Q: What does r2SCAN give for MgZnO2 (magnesium zinc oxide) (P3m1) (P3m1 ordering, 12% unlike pairs) (remark: doubtful: it includes the strain energy of another functional's geometry)?
A: The ΔHf is -2.29 eV/atom.

Task: estimate the r2SCAN result for CoAgSn8 intermetallic (C222).
Answer: ΔHf 0.10 eV/atom

Task: estimate the PBEsol result for olivine dimagnesium silicate (external pressure of 4.5 GPa) (remark: without LO-TO splitting).
Answer: highest phonon wavenumber at q = 0 (without LO–TO splitting) 988 1/cm
When Mg2SiO4 (Pnma) at ambient pressure is measured, the highest zone-centre phonon is 975 cm⁻¹ (293 K, polarized Raman spectroscopy).

Q: What does PBEsol give for LaYAl2O6 (lanthanum yttrium aluminum oxide) (P4/mmm) (external pressure of 4.5 GPa)?
A: The computed band gap is 3.11 eV.

Task: estimate the PBEsol result for CsBaBr3 (cesium barium bromide) (Pnma).
Answer: hole conductivity effective mass (directional harmonic mean) 1.496 m₀, polycrystalline shear modulus in the Voigt-Reuss-Hill approximation 6.25 GPa, Hill Young's modulus EH 16.42 GPa, Voigt-Reuss-Hill Poisson ratio ν_VRH 0.314 and vL (polycrystal) 2.330 km s⁻¹

Q: What does WC give for Sr2TiSnO6 (strontium titanium tin oxide) (I4/m) (under uniaxial strain of +1.5% in the [001] direction)?
A: The electron band mass is 0.61 m₀.

Q: What does r2SCAN give for RhIrAl2 intermetallic (P4/mmm)?
A: The density of states within about 0.2 eV of the Fermi energy is 0.255 states/eV per atom and the average electron speed at the Fermi level is 4.640 10⁵ m/s.

Q: What does PET-OMat-S (machine-learned potential) give for GaAlSc2Mg2O8 (Pm) (under uniaxial strain of -0.8% in the [100] direction)?
A: The average volume per atom is 11.3 Å³/atom.

Q: What does PBE give for MgCdTe2 (magnesium cadmium telluride) (P-4m2)?
A: The computed Eg (direct) is 1.374 eV.

Task: estimate the PBEsol result for VGe3 (vanadium germanide) (Pm-3n).
Answer: density of states within about 0.2 eV of the Fermi energy 0.547 states/eV per atom and maximum site-projected spin moment 1.305 Bohr magnetons

Task: estimate the rev-vdW-DF2 result for W2SeTe3 (C2/m).
Answer: energy relative to the Imm2 ordering with 36% unlike pairs -1.480 meV per atom

Task: estimate the PET-OMat-S (machine-learned potential) result for GaP (R-3m).
Answer: average volume per atom 21.1 Å³/atom
Experimentally, GaP (F-43m) has a volume of 20.24 Å³/atom (diffraction).

Q: What does PBE give for barium aluminum niobate (Ba2AlNbO6) (P4/mmm) (remark: doubtful)?
A: The electron band mass is 0.43 m₀.

Q: What does r2SCAN give for Cr2Rb3O2F7 (C2/c)?
A: The maximum site-projected spin moment is 2.080 Bohr magnetons.

Q: What does SevenNet-0 (machine-learned potential) give for α-caustic soda?
A: The compression modulus is 22 GPa.

Q: What does MACE-MPA-0 (machine-learned potential) give for TiZrMo4N6 (P3m1)?
A: The average volume per atom is 10.4 Å³/atom.

Task: estimate the PBE+D3(BJ) result for 2H-stannic sulfide (P-3m1) (+1% isotropic strain within the (0001) plane).
Answer: computed band gap 1.12 eV
Measurements on unstrained SnS2 (CdI2 type, P-3m1) find a band gap of 2.22 eV (single crystal, 300 K, indirect, allowed transitions, optical absorption).

Task: estimate the MACE-MPA-0 (machine-learned potential) result for Ba3SnTi2O9 (barium tin titanium oxide) (Cmmm).
Answer: minimum optical phonon frequency ω_min at the Γ point (imaginary modes negative) -267.4 1/cm

Task: estimate the rev-vdW-DF2 result for GaN5O14 (I-4) (+1.5% isotropic strain within the (001) plane).
Answer: average volume per atom 12.7 Å³/atom
In experiments on unstrained GaN5O14 (C2), the volume is 12.78 Å³/atom (173 K, diffraction).

Q: What does LDA give for a 2D sheet of MoReS2Se2 (remark: doubtful)?
A: The work function φ is 4.45 eV.

Task: estimate the GFN1-xTB (tight binding) result for a 2D sheet of tungsten(IV) sulfide (WS2) (under an in-plane biaxial strain of -1.5%) (remark: without LO-TO splitting).
Answer: highest phonon wavenumber at q = 0 (without LO–TO splitting) 459 1/cm

Task: estimate the PBE+U result for Li2PdFeF7 (lithium palladium iron fluoride) (Imma).
Answer: a-axis length 7.620 Å, b-axis length 10.66 Å and unit cell dimension c 7.101 Å

Task: estimate the GFN1-xTB (tight binding) result for 3C-germanium carbide (uniaxial [111] strain of +3.6%, laterally clamped) (remark: without LO-TO splitting).
Answer: highest phonon wavenumber at q = 0 (without LO–TO splitting) 583 1/cm

Task: estimate the PET-OMat-S (machine-learned potential) result for Ta2TiVGe4 (tantalum titanium vanadium germanide) (P2/m).
Answer: average volume per atom 17.4 Å³/atom